Within PET-OMAD-S (machine-learned potential), Sn4SiGe3 [R3m] is found to have a volume of 28.1 Å3/atom.

orthorhombic Li$_2$GeSSe$_2$ [Cmc2$_1$, no. 36] was studied in hybrid DFT (HSE06), where its computed bandgap equals 2.84 eV.

tetragonal Zn$_3$TeN$_4$ [I$\bar{4}$2m, no. 121] was studied in PET-OMat-S (machine-learned potential), where its ΔH$_f$ equals 0.20 eV/atom.

tetragonal CsK$_2$AsO$_4$ [I$\bar{4}$2m, no. 121] (at a pressure of 5 GPa) was studied in DFT (r2SCAN), where its static k value equals 7.7.

Within DFT (r2SCAN), monoclinic CoGeSTe [Cm, no. 8] is found to have a ΔH$_f$ of -0.05 eV/atom.

trigonal HfPtSSe$_3$ [P3m1, no. 156] (under biaxial strain of +1.5% in the (0001) plane) was studied in HSE06+D3, where its frequency of the lowest Γ-point optical mode (negative values denote imaginary frequencies) equals 19.77 1/cm.

Within DFT (r2SCAN), rhombohedral Ga$_7$P$_2$N$_4$Sb [R3m, no. 160] is found to have a density of 5.320 g cm⁻³, an average nearest-neighbour interatomic distance of 2.083 Å, a lattice parameter a of 3.349 Å, a unit-cell edge length c of 70.16 Å and a mean N-site bond distance (CN = 4) of 2.010 Å.

Within hybrid DFT (HSE06), tetragonal CsLi$_2$SeCl [I4mm, no. 107] is found to have a lattice parameter a of 4.322 Å, a unit-cell edge length c of 13.96 Å, a density of 3.327 g cm⁻³ and an average nearest-neighbour interatomic distance of 2.736 Å.

trigonal CaLaPd$_2$As$_2$ [P$\bar{3}$m1, no. 164] (uniaxial strain ∥ [11$\bar{2}$0]: +3.6%) was studied in r2SCAN+D3(BJ), where its volume equals 21.7 Å3/atom.

BeCd4S2Te3 [R3m] was studied in PET-MAD-S 1.6 (machine-learned potential), where its ΔH$_f$ equals -0.63 eV/atom.

Within hybrid DFT (HSE06), Cd3Se2Te [Imm2] is found to have a computed E$_g$ (direct) of 1.332 eV.

Within hybrid DFT (HSE06), triclinic Hg$_2$MnZnS$_2$Se$_2$ [P1, no. 1] (under biaxial strain of -1.5% in the (001) plane) is found to have a computed bandgap of 1.43 eV.

Ca2SCl2 [P-3m1] was studied in PET-OMAD-S+D3(BJ) (machine-learned potential), where its incompressibility equals 31 GPa.

monoclinic Ga$_4$Te$_3$SSe$_2$ [Cm, no. 8] was studied in hybrid DFT (HSE06), where its mean bond length at the S site for 3-fold coordination equals 2.358 Å and its mean bond length at the Te site for 3-fold coordination equals 2.658 Å.

Within BEEF-vdW, orthorhombic BaSrO$_4$ [Cmmm, no. 65] (under biaxial strain of +1% in the (100) plane) is found to have a computed E$_g$ (direct) of 3.019 eV.

Within DFT (r2SCAN), tetragonal K$_2$ZnGeO$_4$ [I$\bar{4}$, no. 82] is found to have a frequency of the lowest Γ-point optical mode (negative values denote imaginary frequencies) of 102.8 1/cm, a relative permittivity ε$_r$ (electronic contribution, averaged over directions) of 2.948, a mean long-wavelength refractive index of 1.717 and a birefringence (n$_e$ − n$_o$) of -0.029.

Within DFT (r2SCAN), monoclinic BaWAs$_3$ [C2/m, no. 12] is found to have a lattice parameter a of 17.08 Å, a unit cell dimension b of 4.595 Å, a unit-cell edge length c of 7.481 Å, a density of 6.243 g cm⁻³, an average nearest-neighbour interatomic distance of 2.603 Å and a conventional unit cell angle β of 98.37 °.

tetragonal V$_3$Mo$_2$Ru [P4/mmm, no. 123] was studied in DFT (PBEsol), where its volume equals 13.7 Å3/atom.

cubic BeO [Pm$\bar{3}$n, no. 223] (at a pressure of 15 GPa) was studied in PBEsol+D3(BJ), where its volume equals 7.8 Å3/atom. Measurements on BeO (P63mc) at ambient pressure find a volume of 6.90 Å³/atom (diffraction).

Within DFT (PBEsol), orthorhombic Rb$_2$CdO$_2$ [Ibam, no. 72] (fixed Rb$_2$ZnO$_2$ cell) (remark: without LO-TO splitting) is found to have a highest phonon wavenumber at q = 0 (without LO–TO splitting) of 482 1/cm.

Within DFT-LDA, orthorhombic PtB$_2$ [Pmmn, no. 59] is found to have a DOS within ~0.2 eV of E$_F$ of 0.305 states/eV per atom.

orthorhombic Ti$_2$BN [Cmcm, no. 63] (+1.5% [100]/[010] shear strain) was studied in PET-OMat-S (machine-learned potential), where its strain energy equals 0.928 meV per atom and its shear stress τ equals 2.030 GPa.

tetragonal SrAg$_2$Se$_2$ [I4/mmm, no. 139] was studied in DFT (PBEsol) (remark: doubtful), where its relative permittivity ε$_r$ (electronic contribution, averaged over directions) equals 11.11 and its mean long-wavelength refractive index equals 3.332.

Within SOGGA11-X, orthorhombic Be$_2$TeO [Cmmm, no. 65] is found to have a lowest photon energy hν with α ≥ 10 μm⁻¹ of 5.550 eV, a reflectivity at 589 nm of 15.56 %, an index of refraction n for 589 nm light of 2.303, an absorption index k at 589 nm of 0.000, an index of refraction n for 193 nm light of 3.272 and an absorption index k at 193 nm of 0.628.

Within vdW-DF3-opt2, orthorhombic Hf$_3$C [Immm, no. 71] is found to have a volume of 17.9 Å3/atom.

orthorhombic Mo$_2$VSi$_6$ [C222, no. 21] (fixed Ti$_2$VSi$_6$ cell) was studied in DFT (r2SCAN), where its average nearest-neighbour interatomic distance equals 2.516 Å and its mean Mo-site bond distance (CN = 10) equals 2.637 Å.

tetragonal K$_3$In$_2$Cl$_5$ [I4/mmm, no. 139] was studied in TPSS, where its harmonic average of the effective mass of holes over crystal directions equals 0.506 mₑ.

Within PET-MAD-S 1.6 (machine-learned potential), trigonal ScInW$_2$O$_8$ [P$\bar{3}$m1, no. 164] is found to have a volume of 18.0 Å3/atom.

Within DFT (PBEsol), trigonal MgCd$_3$Zn$_2$Se$_6$ [P3m1, no. 156] (under biaxial strain of +0.8% in the (11$\bar{2}$0) plane) is found to have a volume of 26.0 Å3/atom.

orthorhombic MnCoRhSn [Pmmm, no. 47] was studied in DFT (PBEsol) (remark: without LO-TO splitting), where its highest phonon wavenumber at q = 0 (without LO–TO splitting) equals 254 1/cm.

orthorhombic BaZn$_2$SiGe [Imm2, no. 44] was studied in DFT (PBEsol), where its longitudinal sound speed in the polycrystalline material equals 4.329 km s⁻¹, its transverse acoustic velocity v$_T$ in polycrystalline form equals 2.506 km s⁻¹ and its Debye temperature from elastic wave velocities equals 302.6 K.

orthorhombic Cd$_2$HgZnSeS$_3$ [Pmm2, no. 25] was studied in DFT (PBEsol) (remark: doubtful), where its relative permittivity ε$_r$ (electronic contribution, averaged over directions) equals 7.945 and its mean long-wavelength refractive index equals 2.819.